Relaxed structures from a DFT study of interstitial Pd in MgAl2O4 (Fd-3m)

They can include metastable forms and reference structures, such as a clean host or a free molecule. Learned potentials proposed many of the starting structures, and made any amorphous part.

A periodic cell (24 Al, 12 Mg and 48 O atoms), relaxed in DD-RSH-CAM:
84
Lattice="-8.0847 -4.0424 4.0424 -4.0424 4.0424 8.0847 -4.0424 8.0847 -4.0424" pbc="T T T"
Al -4.067 6.067 -2.031
O -5.975 6.183 -1.912
O -10.018 3.931 -0.124
O -4.184 6.181 -0.124
O -5.972 7.974 -0.12
Al -2.043 2.024 -0.006
Al -8.11 4.048 -0.005
Al -6.09 6.068 -0.005
O -3.953 1.913 0.108
O -6.204 4.16 0.108
O -7.997 5.957 0.109
Mg -7.097 1.014 1.002
Mg -11.142 5.053 1.004
Mg -7.099 9.101 1.001
O -3.953 0.119 1.9
O -10.245 1.911 1.9
O -2.158 1.912 1.901
O -7.996 4.163 1.903
O -6.206 5.954 1.903
Al -2.047 0.005 2.016
Al -4.066 2.027 2.015
Al -6.088 4.048 2.015
Al -8.111 6.071 2.015
O -8.222 -0.112 2.126
O -5.974 2.14 2.129
O -12.266 3.932 2.127
O -4.182 3.934 2.128
O -10.018 6.183 2.125
O -8.223 7.977 2.124
Mg -5.078 -1.004 3.024
Mg -9.117 3.032 3.025
Mg -5.074 7.078 3.023
O -8.222 -1.901 3.921
O -10.017 -0.11 3.92
O -4.182 2.142 3.922
O -5.971 3.932 3.923
O -8.224 6.18 3.923
O -10.018 7.974 3.919
Al -8.112 0.006 4.033
Al -6.09 2.024 4.035
Al -12.15 4.045 4.035
Al -4.064 4.047 4.034
Al -10.131 6.068 4.032
Al -8.11 8.088 4.03
O -6.208 0.117 4.148
O -10.243 4.161 4.144
O -12.037 5.951 4.15
O -6.203 8.201 4.147
O -7.997 9.994 4.146
O -7.996 1.91 4.15
Mg -11.143 1.015 5.044
Mg -7.098 5.058 5.046
Mg -11.14 9.1 5.047
O -7.996 0.117 5.94
O -6.208 1.912 5.941
O -12.038 4.163 5.94
O -3.954 4.157 5.941
O -10.244 5.956 5.94
O -7.995 8.201 5.939
Al -6.09 0.005 6.054
Al -8.112 2.022 6.056
Al -10.13 4.048 6.052
Al -12.15 6.07 6.056
Al -6.088 8.089 6.053
O -10.018 2.141 6.168
O -8.223 3.929 6.168
O -14.058 6.18 6.172
O -5.971 6.183 6.17
O -12.265 7.977 6.173
Mg -9.116 -1.004 7.065
Mg -5.079 3.034 7.066
Mg -9.12 7.08 7.068
O -8.219 2.139 7.962
O -10.014 3.933 7.959
O -12.268 6.183 7.964
Al -10.128 2.026 8.076
Al -8.107 4.047 8.078
Al -14.175 6.066 8.079
O -10.243 0.119 8.19
O -12.034 1.912 8.19
O -6.2 4.16 8.191
O -10.242 1.909 9.984
Al -10.129 0.003 10.096
Al -12.148 2.023 10.098

A periodic cell (24 Al, 12 Mg, 48 O and 1 Pd atoms, charge -2), relaxed in HSE06 with forces of up to 0.25 eV/Å left:
85
Lattice="-8.0847 -4.0424 4.0424 -4.0424 4.0424 8.0847 -4.0424 8.0847 -4.0424" pbc="T T T"
Al -4.011 6.074 -2.096
O -5.912 6.138 -1.993
O -4.092 6.164 -0.199
O -5.853 7.898 -0.248
Al -2.112 1.913 -0.093
O -9.941 3.976 -0.09
Al -6.002 6.024 -0.076
Al -8.033 4.064 -0.007
O -6.113 4.119 0.031
O -3.973 1.89 0.124
O -7.895 5.935 0.12
Mg -11.082 5.218 0.881
Mg -6.576 9.046 1.027
Mg -7.115 1.04 1.104
O -2.055 1.832 1.764
O -5.999 5.857 1.806
Al -1.988 -0.04 1.912
O -3.937 0.087 1.918
O -10.203 1.932 1.903
Al -5.921 4.024 1.922
O -7.871 4.12 1.91
O -12.167 3.938 2.03
Al -10.397 7.753 2.014
Al -3.953 1.981 2.057
O -5.899 2.149 2.148
O -4.043 3.9 2.059
Al -7.926 6.017 2.064
O -8.217 -0.154 2.166
O -9.879 5.99 2.274
O -7.547 7.792 2.27
Mg -9.151 3.112 2.976
Mg -5.12 7.051 3.041
Mg -5.073 -0.942 3.167
O -8.438 -2.174 3.798
O -3.458 2.249 3.802
O -5.832 4.036 3.779
O -10.055 -0.166 3.901
Al -12.088 4.043 3.937
O -9.954 7.903 3.91
Al -8.206 -0.122 4.046
Al -3.918 4.03 4.003
O -8.114 6.087 4.017
Al -7.988 8.052 4.012
O -8.123 1.842 4.074
Al -6.337 2.294 4.056
O -12.056 5.958 4.122
Al -10.014 6.01 4.105
O -7.934 9.987 4.105
O -10.25 4.134 4.198
O -6.05 8.252 4.23
O -6.61 -0.862 4.321
Mg -11.094 1.031 5.003
Mg -11.112 9.102 4.959
Pd -4.809 0.99 5.064
Mg -7.04 4.821 5.15
O -6.603 2.823 5.805
O -3.883 4.133 5.897
O -12.123 4.192 5.932
O -7.958 8.202 5.912
O -8.133 0.173 6.023
O -10.29 5.988 5.957
Al -8.226 2.128 6.074
Al -10.261 4.071 6.131
Al -12.115 6.14 6.06
O -6.04 6.169 6.088
Al -6.064 8.065 6.054
O -10.094 2.181 6.191
O -13.949 6.278 6.23
O -12.19 8.036 6.169
O -8.486 4.12 6.25
Mg -5.068 2.979 6.958
Mg -9.048 7.032 7.008
Mg -9.291 -1.065 7.101
O -8.251 2.181 7.965
O -12.189 6.217 7.997
Al -10.137 2.077 8.143
O -10.115 3.945 8.053
O -6.27 4.05 8.143
Al -8.169 4.051 8.102
Al -14.105 6.103 8.102
O -10.112 0.245 8.228
O -12.02 1.916 8.189
O -10.221 1.954 10.027
Al -10.069 0.081 10.125
Al -12.172 1.975 10.085

A periodic cell (24 Al, 12 Mg, 48 O and 1 Pd atoms, charge +1, net moment 1 μB), relaxed in HSE06:
85
Lattice="-8.0847 -4.0424 4.0424 -4.0424 4.0424 8.0847 -4.0424 8.0847 -4.0424" pbc="T T T"
Al -6.031 8.056 -1.993
Al -3.964 6.04 -1.878
O -5.903 6.154 -1.87
O -9.932 3.917 -0.072
O -5.944 7.969 -0.073
Al -8.05 4.05 0.014
Al -6.049 6.07 0.032
O -4.129 6.168 -0.032
Al -2.022 2.023 0.083
O -6.155 4.165 0.148
O -7.954 5.953 0.117
O -3.936 1.911 0.169
Mg -7.056 0.983 1.048
Mg -11.147 4.981 0.988
Mg -7.062 9.123 1.03
O -3.922 0.096 1.948
O -7.956 4.175 1.946
O -6.181 5.965 1.947
O -10.1 1.829 2.035
O -2.123 1.897 1.96
Al -6.057 4.071 2.04
Al -8.109 6.076 1.98
O -8.189 -0.169 2.138
Al -10.081 -0.04 2.056
Al -4.032 2.012 2.06
O -5.962 2.158 2.146
O -10.038 6.157 2.1
O -8.215 7.979 2.108
O -12.207 3.919 2.205
O -4.157 3.94 2.168
Mg -5.003 7.057 3.03
Mg -5.037 -1.027 3.055
Mg -9.084 3.061 3.054
Pd -8.994 10.184 3.121
O -8.285 6.244 3.85
O -8.199 -1.932 3.939
O -9.998 -0.169 3.95
O -4.175 2.139 3.946
O -10.022 7.983 3.921
Al -8.094 -0.027 4.043
Al -6.103 1.998 3.982
O -5.966 3.974 4.039
Al -3.993 4.045 4.042
Al -10.155 6.08 4.029
O -6.188 0.094 4.139
O -8.022 1.87 4.113
Al -12.123 4.05 4.086
Al -8.023 8.051 4.111
O -10.191 4.178 4.181
O -12.017 5.953 4.182
O -6.122 8.106 4.2
O -7.687 9.96 4.448
Mg -7.251 5.208 4.883
Mg -11.088 0.984 5.081
Mg -11.104 9.123 5.074
O -6.337 1.987 5.796
O -3.918 4.169 5.949
Al -6.108 -0.07 6.027
O -7.996 0.096 5.951
Al -8.152 2 6.034
O -11.986 4.167 5.982
O -10.187 5.964 5.957
O -7.937 8.108 6.012
Al -10.096 4.071 6.079
Al -12.103 6.073 6.087
Al -14.128 8.055 6.106
O -9.988 2.16 6.174
O -8.09 3.974 6.172
O -5.961 6.027 6.176
O -14.005 6.153 6.232
O -12.208 7.97 6.193
Mg -5.858 3.995 6.286
Mg -9.08 -1.024 7.103
Mg -9.104 7.058 7.133
O -8.189 2.138 7.961
O -9.968 3.942 7.978
O -12.166 6.166 8.008
Al -10.077 2.013 8.104
Al -8.093 4.044 8.146
O -10.19 0.097 8.216
O -11.968 1.912 8.201
O -6.187 4.169 8.221
Al -14.013 6.039 8.172
O -10.179 1.894 10.012
Al -12.057 2.023 10.115

A periodic cell (24 Al, 12 Mg, 48 O and 1 Pd atoms, charge -2), relaxed in DD-RSH-CAM with forces of up to 0.11 eV/Å left:
85
Lattice="-8.0847 -4.0424 4.0424 -4.0424 4.0424 8.0847 -4.0424 8.0847 -4.0424" pbc="T T T"
Al -4.012 6.072 -2.096
O -5.91 6.145 -1.985
O -4.095 6.167 -0.2
O -5.849 7.9 -0.236
Al -2.106 1.915 -0.084
O -9.937 3.967 -0.104
Al -6.002 6.027 -0.069
Al -8.032 4.064 -0.006
O -6.117 4.129 0.038
O -3.964 1.89 0.122
O -7.891 5.93 0.126
Mg -11.087 5.207 0.871
Mg -6.591 9.05 1.026
Mg -7.107 1.039 1.097
O -2.062 1.832 1.766
O -6.007 5.857 1.813
Al -1.997 -0.035 1.924
O -3.94 0.1 1.92
O -10.207 1.93 1.896
Al -5.926 4.031 1.929
O -7.873 4.129 1.907
O -12.178 3.929 2.039
Al -10.397 7.739 1.995
Al -3.957 1.992 2.056
O -5.9 2.166 2.144
O -4.052 3.913 2.058
Al -7.925 6.019 2.066
O -8.219 -0.16 2.168
O -9.879 5.997 2.275
O -7.559 7.788 2.277
Mg -9.153 3.108 2.973
Mg -5.112 7.054 3.039
Mg -5.088 -0.956 3.173
O -8.446 -2.192 3.782
O -3.464 2.261 3.795
O -5.831 4.03 3.78
O -10.041 -0.167 3.896
Al -12.089 4.043 3.941
O -9.959 7.897 3.892
Al -8.202 -0.115 4.04
Al -3.913 4.032 3.996
O -8.123 6.091 4.017
Al -7.985 8.048 4.012
O -8.109 1.853 4.079
Al -6.334 2.307 4.072
O -12.056 5.952 4.125
Al -10.014 6.008 4.1
O -7.935 9.986 4.105
O -10.254 4.139 4.194
O -6.053 8.251 4.23
O -6.634 -0.889 4.327
Mg -11.09 1.032 5.001
Mg -11.111 9.1 4.966
Pd -4.817 0.975 5.059
Mg -7.041 4.831 5.153
O -6.595 2.814 5.811
O -3.876 4.131 5.884
O -12.102 4.191 5.934
O -10.287 5.984 5.949
O -7.956 8.203 5.907
O -8.118 0.179 6.017
Al -6.064 8.063 6.048
Al -8.22 2.135 6.082
Al -10.245 4.07 6.125
Al -12.11 6.132 6.06
O -6.038 6.173 6.093
O -10.083 2.185 6.192
O -13.94 6.268 6.227
O -12.192 8.025 6.173
O -8.479 4.109 6.254
Mg -5.07 3.019 6.971
Mg -9.053 7.037 7.014
Mg -9.295 -1.063 7.104
O -8.253 2.188 7.969
O -10.108 3.939 8.046
O -12.193 6.22 7.993
Al -10.134 2.074 8.141
Al -8.167 4.053 8.106
Al -14.106 6.099 8.098
O -10.114 0.248 8.227
O -12.014 1.912 8.193
O -6.281 4.059 8.16
O -10.226 1.943 10.021
Al -10.066 0.073 10.115
Al -12.17 1.969 10.083

A periodic cell (24 Al, 12 Mg, 48 O and 1 Pd atoms, charge -2), relaxed in r2SCAN with forces of up to 0.33 eV/Å left:
85
Lattice="-8.0847 -4.0424 4.0424 -4.0424 4.0424 8.0847 -4.0424 8.0847 -4.0424" pbc="T T T"
Al -4.011 6.075 -2.095
O -5.913 6.138 -1.994
O -4.093 6.165 -0.198
O -5.857 7.902 -0.248
Al -2.11 1.911 -0.097
O -9.942 3.976 -0.089
Al -6.005 6.027 -0.078
Al -8.034 4.064 -0.008
O -6.114 4.119 0.028
O -3.973 1.891 0.121
O -7.897 5.934 0.121
Mg -11.08 5.218 0.883
Mg -6.602 9.048 1.026
Mg -7.116 1.04 1.103
O -2.051 1.832 1.758
O -5.996 5.857 1.804
Al -1.986 -0.04 1.91
O -3.936 0.087 1.914
O -10.202 1.932 1.906
Al -5.918 4.026 1.917
O -7.868 4.116 1.912
O -12.164 3.941 2.029
Al -10.405 7.741 2.028
Al -3.951 1.983 2.052
O -5.898 2.15 2.144
O -4.041 3.902 2.054
Al -7.925 6.014 2.067
O -8.215 -0.152 2.168
O -9.878 5.981 2.278
O -7.541 7.788 2.278
Mg -9.152 3.113 2.977
Mg -5.124 7.053 3.039
Mg -5.067 -0.937 3.171
O -8.433 -2.172 3.799
O -3.452 2.254 3.795
O -5.831 4.044 3.775
O -10.056 -0.167 3.903
Al -12.092 4.045 3.939
O -9.953 7.899 3.916
Al -8.206 -0.123 4.049
Al -6.344 2.305 4.043
Al -3.917 4.034 3.999
O -8.111 6.082 4.023
Al -7.986 8.05 4.018
O -8.126 1.838 4.072
O -12.054 5.961 4.119
Al -10.012 6.005 4.111
O -7.935 9.987 4.108
O -10.25 4.13 4.201
O -6.046 8.252 4.232
O -6.606 -0.86 4.326
Mg -11.094 1.033 5.002
Mg -11.112 9.102 4.96
Pd -4.832 0.989 5.064
Mg -7.036 4.819 5.151
O -6.601 2.821 5.8
O -3.884 4.136 5.895
O -12.126 4.191 5.933
O -7.958 8.201 5.916
O -8.139 0.172 6.027
O -10.291 5.986 5.961
Al -8.226 2.124 6.072
Al -10.263 4.07 6.133
Al -12.119 6.139 6.059
O -6.038 6.17 6.085
Al -6.063 8.066 6.056
O -10.095 2.179 6.192
O -8.482 4.118 6.248
O -13.953 6.278 6.228
O -12.19 8.036 6.168
Mg -5.061 2.971 6.952
Mg -9.049 7.032 7.007
Mg -9.296 -1.066 7.103
O -8.248 2.179 7.964
O -12.189 6.216 7.996
Al -10.134 2.08 8.144
O -10.113 3.947 8.053
O -6.265 4.046 8.137
Al -8.166 4.05 8.1
Al -14.106 6.103 8.101
O -10.109 0.248 8.229
O -12.019 1.921 8.186
O -10.217 1.96 10.03
Al -10.069 0.081 10.126
Al -12.169 1.978 10.084

A periodic cell (24 Al, 12 Mg, 48 O and 1 Pd atoms, charge +1, net moment 1 μB), relaxed in DD-RSH-CAM:
85
Lattice="-8.0847 -4.0424 4.0424 -4.0424 4.0424 8.0847 -4.0424 8.0847 -4.0424" pbc="T T T"
Al -2.035 4.056 -2.018
Al -4.04 6.046 -2.041
O -6.041 6.133 -1.937
O -9.994 3.913 -0.129
O -4.177 6.168 -0.142
O -5.945 7.965 -0.145
Al -2.038 2.037 0
Al -8.076 4.006 0.041
Al -6.049 6.048 0.021
O -3.949 1.933 0.137
O -6.168 4.136 0.135
O -7.942 5.898 0.091
Mg -7.091 1.019 1.037
Mg -11.112 5.08 0.967
Mg -7.085 9.08 0.994
O -3.766 0.026 1.759
O -10.231 1.91 1.893
O -2.162 1.93 1.923
O -7.982 4.147 1.912
O -6.185 5.954 1.904
Al -1.958 0.027 1.979
Al -4.034 2.124 2.017
Al -6.087 4.062 2.04
Al -8.104 6.064 1.995
O -12.241 3.91 2.102
O -10.001 6.144 2.139
O -8.21 7.959 2.111
Al -10.158 8.063 2.093
Mg -4.27 -1.975 2.226
O -8.231 -0.075 2.182
O -5.976 2.165 2.18
O -4.182 3.97 2.167
Mg -9.132 3.045 3.028
Mg -5.069 7.075 3.037
Pd -5.158 -0.066 3.116
O -8.177 6.144 3.913
O -9.916 7.867 3.893
O -8.25 -1.87 3.963
O -10.057 -0.09 3.954
O -4.2 2.163 3.962
Al -12.139 4.038 4.037
O -5.983 3.962 3.965
Al -10.082 5.996 4.028
Al -8.041 8.046 4.014
Al -8.222 0.039 4.126
Al -4.082 4.076 4.08
O -6.174 8.21 4.146
O -7.988 9.971 4.146
O -8.068 1.981 4.234
Al -6.182 2.127 4.161
O -10.242 4.137 4.173
O -12.015 5.95 4.163
O -6.478 0.199 4.427
Mg -10.954 8.961 4.856
Mg -11.145 1.048 5.081
Mg -7.093 5.071 5.095
O -12.033 4.15 5.948
O -10.229 5.955 5.944
O -7.983 8.195 5.93
O -3.96 4.181 5.976
O -8.085 0.165 6.11
Al -8.141 2.022 6.127
O -6.241 1.955 6.062
Al -10.137 4.05 6.094
Al -12.128 6.049 6.05
O -12.227 8.093 6.145
O -10.029 2.156 6.239
O -8.224 3.93 6.217
O -14.026 6.188 6.153
O -5.974 6.214 6.193
Mg -9.157 -1.024 7.136
Mg -5.04 3.053 7.09
Mg -9.103 7.081 7.073
O -12.234 6.187 7.942
O -10 3.946 7.996
Al -8.072 4.08 8.046
Al -10.178 2.036 8.104
O -8.224 2.122 8.113
Al -14.156 6.064 8.074
O -10.283 0.115 8.218
O -12.05 1.935 8.235
O -6.141 4.206 8.156
O -10.237 1.879 9.993
Al -10.177 -0.026 10.104
Al -12.145 2.064 10.151

A periodic cell (24 Al, 12 Mg, 48 O and 1 Pd atoms, charge +3, atomic moments summing to 1 μB), relaxed in r2SCAN with forces of up to 0.13 eV/Å left:
85
Lattice="-8.0847 -4.0424 4.0424 -4.0424 4.0424 8.0847 -4.0424 8.0847 -4.0424" pbc="T T T"
Al -4.088 6.039 -2.043
O -5.978 6.157 -2.001
O -5.94 7.955 -0.255
O -10.102 3.932 -0.167
O -4.161 6.188 -0.201
Al -8.104 4.052 -0.057
Al -6.088 6.035 -0.123
O -4.01 1.941 0.046
Al -2.128 2.06 -0.043
O -6.196 4.165 0.068
O -8.005 5.936 0.067
Mg -7.095 1.023 0.959
Mg -11.009 5.178 1.042
Mg -6.339 8.334 1.53
O -10.264 1.905 1.832
O -6.193 6.087 1.831
O -4.011 0.135 1.856
O -2.208 1.936 1.865
Al -4.089 2.02 1.939
O -12.271 3.914 1.882
O -7.995 4.145 1.856
Al -2.137 0.024 1.968
Al -6.084 4.043 1.969
Al -8.101 6.012 1.992
O -8.223 -0.088 2.104
O -5.984 2.134 2.09
O -4.186 3.937 2.095
O -9.961 6.202 2.141
O -8.195 7.944 2.096
Mg -5.063 -0.973 3.015
Mg -9.13 3.024 2.993
Mg -4.973 6.967 3.109
O -8.252 -2.03 3.894
O -10.017 -0.105 3.886
Al -6.165 2.028 3.948
Al -12.14 4.046 3.921
O -5.991 3.975 3.856
O -8.201 6.138 3.908
O -10.007 7.96 3.897
Al -8.132 0.007 4.021
O -4.247 2.183 3.973
Al -4.075 4.087 3.968
Al -10.12 6.057 4.018
Al -8.128 8.001 4.033
O -6.199 8.201 4.012
O -7.997 9.987 3.979
O -6.248 0.076 4.12
O -8.021 1.919 4.137
O -10.281 4.142 4.097
O -12.037 5.951 4.073
Mg -11.154 1.008 4.993
Mg -11.146 9.114 4.953
Mg -7.078 5.017 5.058
O -8.015 0.116 5.934
O -6.133 1.866 5.868
O -12.24 4.179 5.867
O -3.948 4.182 5.939
O -10.262 5.923 5.904
O -7.994 8.21 5.875
Al -6.138 -0.032 6.03
Al -8.162 2.033 6.038
Pd -4.136 2.025 5.959
Al -10.138 4.027 6.009
Al -12.107 6.089 5.98
Al -6.084 8.081 6.021
O -10.075 2.141 6.129
O -8.256 3.92 6.117
O -14.179 6.189 6.116
O -5.974 6.205 6.119
O -12.271 7.963 6.112
Mg -9.175 -1.018 7.043
Mg -9.144 7.085 7
Mg -4.506 3.809 7.794
O -8.248 2.14 7.919
O -10.07 3.935 7.902
O -12.277 6.186 7.89
Al -8.144 4.054 8.02
Al -10.121 2.032 8.051
Al -14.118 6.066 8.075
O -10.25 0.121 8.168
O -12.002 1.886 8.219
O -6.287 4.193 8.153
Al -10.084 0.087 10.035
O -10.229 1.943 9.976
Al -12.139 2.083 10.075

A periodic cell (24 Al, 12 Mg, 48 O and 1 Pd atoms, charge -1, atomic moments summing to 0.7 μB), relaxed in r2SCAN with forces of up to 0.11 eV/Å left:
85
Lattice="-8.0847 -4.0424 4.0424 -4.0424 4.0424 8.0847 -4.0424 8.0847 -4.0424" pbc="T T T"
Al -2.037 4.063 -2.014
Al -4.074 6.16 -2.033
O -5.975 6.202 -1.904
O -9.854 4.029 -0.179
Al -8.028 4.011 -0.073
O -4.189 6.155 -0.109
Al -6.086 6.043 -0.011
O -6.049 7.955 -0.027
Al -2.07 2.099 0.072
O -6.148 4.107 0.069
O -7.951 5.873 0.072
O -3.977 1.976 0.16
Mg -11.206 4.818 0.945
Mg -7.096 1.052 1.044
Mg -7.189 9.086 1.126
O -10.216 1.899 1.933
O -7.939 4.034 1.87
O -6.15 5.879 1.871
O -3.971 0.157 1.981
O -2.153 1.979 1.977
Al -6.01 4.022 1.97
Al -8.076 5.852 1.989
Al -10.148 7.748 2.006
O -8.212 -0.089 2.15
Al -2.073 0.048 2.112
Al -4.043 2.051 2.07
O -4.102 3.943 2.108
O -10.035 5.917 2.114
O -8.139 7.622 2.05
O -5.943 2.134 2.16
O -12.33 4.029 2.297
Mg -9.109 3.023 3.041
Mg -5.128 7.034 3.04
Mg -5.031 -1.009 3.097
Pd -9.097 9.542 3.054
O -5.889 4.041 3.808
O -8.203 -1.926 3.948
O -10.002 -0.087 3.941
O -4.153 2.181 3.963
Al -4.003 4.098 4.004
O -8.192 5.928 3.959
O -10.106 7.622 4.005
Al -8.085 0.031 4.065
Al -6.059 2.12 4.076
Al -12.223 4.011 4.123
Al -10.162 5.851 4.075
Al -8.063 7.75 4.083
O -6.174 0.133 4.211
O -8 1.911 4.152
O -10.279 4.032 4.211
O -12.079 5.872 4.199
O -6.225 8.199 4.161
O -7.822 10.786 4.329
Mg -11.024 9.085 4.961
Mg -11.108 1.051 5.055
Mg -7.027 4.854 5.122
O -6.339 2.659 5.809
O -3.829 4.285 5.874
O -7.989 8.197 5.922
O -7.942 0.132 5.975
O -12.079 4.105 6.004
O -10.279 5.878 6.001
Al -8.071 2.119 6.093
Al -10.179 4.021 6.14
Al -12.161 6.042 6.063
O -12.179 7.954 6.1
O -9.988 2.133 6.208
O -5.954 6.143 6.194
O -14.054 6.202 6.175
O -8.34 4.04 6.261
Mg -9.11 7.035 7.022
Mg -9.054 -1.011 7.119
Mg -5.086 3.667 7.063
O -8.186 2.181 7.998
O -10.042 3.942 8.048
O -12.26 6.155 7.96
Al -10.079 2.051 8.108
Al -8.145 4.098 8.147
Al -14.184 6.159 8.074
O -10.169 0.157 8.179
O -11.989 1.976 8.174
O -6.275 4.286 8.322
O -10.173 1.979 9.998
Al -10.039 0.048 10.078
Al -12.078 2.097 10.08
